| Crystal | Space group | Functional | Result | expt. |
|---|---|---|---|---|
| ordered W0.5Mo0.5N | P63/mmc | DFT-PBEsol | lattice constant a 2.832 angstrom; c-axis lattice parameter 11.43 angstrom | - |
| 1T-CrTe2 | - | DFT (LDA) | magnetization M 0.81 μ_B/atom | saturation moment per atom 0.7 μB (magnetisation) |